sodium lithium chloride (NaLi3Cl4) (space group Pm-3m, no. 221) / r²SCAN / average volume per atom 18.1 Å³ per atom
Ti2CSn MAX phase, -1% uniaxial strain parallel to [0001] / GGA-PBEsol / average volume per atom 14.5 Å³ per atom
titanium nickel boride (TiNi2B) (space group Fm-3m, no. 225) / RPBE / average volume per atom 10.9 Å³ per atom
NbGa2 intermetallic (space group P6/mmm, no. 191) / GGA-PBEsol / average volume per atom 15.7 Å³ per atom
rubidium potassium magnesium fluoride (RbKMg2F6) (space group Fm-3m, no. 225) / GGA-PBE / average volume per atom 13.7 Å³ per atom
rock-salt SrSe (space group Fm-3m, no. 225), at a pressure of 8 GPa / GGA-PBE / average volume per atom 27.1 Å³ per atom; vs lab value: SrSe (Fm-3m) at ambient pressure: volume 30.23 Å³/atom (diffraction)
2H-AgGaO2 / PET-MAD-S 1.6 (machine-learned potential) / average volume per atom 12.0 Å³ per atom; vs lab value: AgGaO2 (Pna21): volume 13.59 Å³/atom (293 K, diffraction)
AlCu intermetallic (space group R-3m, no. 166) / MACE-MPA-0 (machine-learned potential) / average volume per atom 13.7 Å³ per atom; vs lab value: AlCu (C2/m): volume 14.03 Å³/atom (diffraction)
C15 ZrMo2, (001) in-plane biaxial strain of +2.4% / GGA-PBE / average volume per atom 18.7 Å³ per atom; vs lab value: unstrained ZrMo2 (Fd-3m): volume 17.92 Å³/atom (diffraction)
AuI (space group F-43m) / GGA-PBEsol / average volume per atom 32.3 Å³ per atom; vs lab value: AuI (P42/ncm): volume 32.48 Å³/atom (diffraction)
PtCu3 intermetallic (space group Pm-3m, no. 221) / GGA-PBEsol / average volume per atom 12.3 Å³ per atom
rock-salt YAs, (001) in-plane biaxial strain of -3% / GGA-PBE / average volume per atom 23.5 Å³ per atom; vs lab value: unstrained YAs (Fm-3m): volume 24.21 Å³/atom (diffraction)
2H-LiNbS2 (space group P63/mmc, no. 194), -0.5% uniaxial strain parallel to [0001] / PET-MAD-S 1.6 (machine-learned potential) / average volume per atom 15.8 Å³ per atom; vs lab value: unstrained LiNbS2 (P63/mmc): volume 15.49 Å³/atom (diffraction)
CsAu intermetallic (space group Pm-3m, no. 221), (110) in-plane biaxial strain of -1.2% / SevenNet-0 (machine-learned potential) / average volume per atom 41.2 Å³ per atom; vs lab value: unstrained CsAu (Pm-3m): volume 38.71 Å³/atom (diffraction)
Ga2AlPAs2 (space group I-4m2, no. 119) / PET-OMat-S (machine-learned potential) / average volume per atom 22.7 Å³ per atom
gallium aluminum antimonide (GaAlSb2) (space group P-4m2, no. 115), at a pressure of 6 GPa / PBEsol+D3(BJ) / average volume per atom 25.7 Å³ per atom